PET-OMAD-S+D3(BJ) (machine-learned potential) run on orthorhombic elemental iodine (remark: doubtful: it relaxed to a cell whose proportions differ from the given one's by over 8%) finished: volume = 35.3 A^3/atom; vs measured: volume 42.63 Å³/atom (diffraction)
HSE06 run on trigonal Ga2Al2NP3 (space group P3m1, no. 156), [0001] axis strained uniaxially by +3% finished: volume = 18.0 A^3/atom
optB88-vdW run on trigonal ordered Ta0.5Nb0.5N (space group P-3m1, no. 164) finished: volume = 11.0 A^3/atom
SevenNet-0 (machine-learned potential) run on orthorhombic Pd2Rh2Cu (space group Cmcm, no. 63) finished: volume = 14.3 A^3/atom
r2SCAN run on monoclinic Sn2Ge5Se3Te4 (space group Cm, no. 8), (100) biaxial strain, ε = +1% finished: volume = 28.9 A^3/atom
AM05 run on MgPd2Ag (space group P4/mmm) finished: volume = 15.5 A^3/atom
GAM run on cubic HfRuRhIn (space group P-43m, no. 215) finished: volume = 17.0 A^3/atom
PET-OMat-S (machine-learned potential) run on cubic NbFe4Co (space group F-43m, no. 216) finished: volume = 12.3 A^3/atom